Calculated properties

CsRb2At3 (space group P-3m1), +1% biaxial strain in the (0001) plane / HSE06 hybrid DFT / calculated Eg (direct) 3.894 eV
Cu3NbSe3Te (space group R3m, #160) / r2SCAN+D3(BJ)-ATM / calculated Eg (direct) 1.801 eV
KIBr2 (space group P6_3/mmc, #194) / rSCAN / calculated Eg (direct) 2.021 eV
HgZn2SSe2 (space group Cm, #8) / r2SCAN+D3(BJ)-ATM / calculated Eg (direct) 0.926 eV
PbO (lead(II) oxide) (space group Imm2, #44), -0.8% (001) biaxial strain / HSE06 hybrid DFT / calculated Eg (direct) 2.465 eV; vs observed: unstrained PbO (P4/nmm): smallest direct gap = 2.84 eV (300 K, optical absorption)
CuAu-ordered GaAlAs2, -1.5% (100) biaxial strain / HSE06 hybrid DFT / calculated Eg (direct) 1.861 eV
BaSrWMoO8 (space group I-4, #82) / HSE06 hybrid DFT / calculated Eg (direct) 5.784 eV
SrZrAs2O8 (space group C2/m, #12), under an applied pressure of 4 GPa / HSE06 hybrid DFT / calculated Eg (direct) 5.554 eV
NaLiO2 (space group P-6m2, #187) / DFT (PBEsol) / calculated Eg (direct) 2.218 eV
double perovskite NaLa2TaO6, uniaxial strain ε = +1% along [100] / rMS-RPBEl / calculated Eg (direct) 4.393 eV
HfSnO4 (space group Pmmm, #47) / HSE06 hybrid DFT / calculated Eg (direct) 3.790 eV
ScInAl2N4 (space group P-4m2), +2.4% biaxial strain in the (100) plane / DSH / calculated Eg (direct) 3.107 eV
CsNbTeO6 (space group P312, #149) / HSE06 hybrid DFT / calculated Eg (direct) 3.514 eV
Al2PAs (space group P3m1, #156), +2.4% (0001) biaxial strain / r2SCANh / calculated Eg (direct) 2.567 eV / E(ε) − E(0) 14.23 meV atom⁻¹ / average in-plane stress (tensile positive) 4.328 GPa
Mg3HgS4 (space group P-43m, #215), -2.25% [001] uniaxial strain, lateral dimensions fixed / HSE06 hybrid DFT / calculated Eg (direct) 2.915 eV
Ti2Sn3C5 (space group R3m) / HSE06 hybrid DFT / calculated Eg (direct) 2.390 eV